DFT results

Cu2NiZn (space group I-4m2) / DFT (r2SCAN) / calculated band gap 0.00 eV
CuPd5Y6 (space group Cmmm) / DFT (r2SCAN) / product of resistivity and electron mean free path along the least favourable axis 11.5 ×10⁻¹⁶ Ω m²
AgAuMg3 (space group C2/m) / DFT (r2SCAN) / density of states at the Fermi level with spin-orbit coupling 0.28 per eV per atom
Cu4Er3Si4 (space group Immm) / DFT (r2SCAN) / shear modulus 87.0 GPa / Young's modulus 210 GPa / ν 0.21 / theoretical density 8.06 g/cc / bulk modulus (K) 119 GPa / elastic anisotropy (universal index) 0.07
rock-salt SrTe / hybrid DFT (HSE06) / calculated minimum direct energy gap 3.26 eV / calculated electronic band gap Eg with SOC included 2.14 eV / calculated lowest direct bandgap including spin-orbit interaction 3.00 eV [observed: smallest direct gap 3.6 eV (optical spectroscopy)]
CuLa2Si (space group Amm2) / DFT (r2SCAN) / product of resistivity and electron mean free path along the least favourable axis 34.5 ×10⁻¹⁶ Ω m² / current spin polarization 29 %
C11H12Cl3NO3 (space group P-1) / r2SCAN+rVV10 / average volume of carbon atoms by Bader partitioning 9.0 Å3 / average volume of hydrogen atoms by Bader partitioning 5.9 Å3 / average volume of oxygen atoms by Bader partitioning 15.5 Å3 / average volume of nitrogen atoms by Bader partitioning 13.6 Å3 / average volume of chlorine atoms by Bader partitioning 30.9 Å3
AlO6PdSr2 (space group I4/m) / DFT (r2SCAN) / site-resolved magnetic moment (Pd) 0.24 Bohr magnetons
51R-SiC (space group R3m) / DFT (r2SCAN) / me* 0.51 m0 [observed: SiC (phase not stated): electron mass 0.6 m_e]
ClNiSe2 (space group C2/m) / r2SCAN+rVV10 / volume 19.9 A^3/atom
barite-type CaO4S / r2SCAN+SOC / valence-band spin splitting 0.00 meV / spin-splitting parameter α of the valence band 0.00 eV Å / CB spin splitting 0.00 meV / CB spin-splitting coefficient α 0.00 eV Å
AgAs3O12Ti2 (space group R-3c) / DFT (r2SCAN) / silver electric field gradient (Vzz) -5.33 ×10²¹ V/m² / EFG asymmetry parameter η at the Ag site 0.00 / titanium electric field gradient (Vzz) 0.27 ×10²¹ V/m² / EFG asymmetry parameter η at the Ti site 0.00 / absolute value of the nuclear quadrupole coupling constant of titanium 1.60 MHz / highest zero-field quadrupole resonance frequency of the Ti nuclei 0.342 MHz
Br3Gd5O10Se2 (space group C2/m) / DFT (r2SCAN) / stiffness coefficient c46 -6.3 GPa
Ba3Ag4Al4 (space group I-43m) / DFT (r2SCAN) / mean Bader effective charge QB of Ba 1.19 e / mean Bader effective charge QB of Ag -1.44 e / mean Bader effective charge QB of Al 0.55 e
Na2PaS6U2 (space group C2/m) / r2SCAN+rVV10 / sodium electric field gradient (Vzz) -0.106 ×10²¹ V/m² / EFG asymmetry parameter η at the Na site 0.11 / absolute value of the nuclear quadrupole coupling constant of sodium 0.267 MHz / highest zero-field quadrupole resonance frequency of the Na nuclei 0.134 MHz
BiO8Pa2Pm (space group Pmmm) / hybrid DFT (HSE06) (remark: 4f levels left out) / calculated minimum direct energy gap 3.30 eV / calculated electronic band gap Eg with SOC included 2.99 eV / calculated lowest direct bandgap including spin-orbit interaction 3.15 eV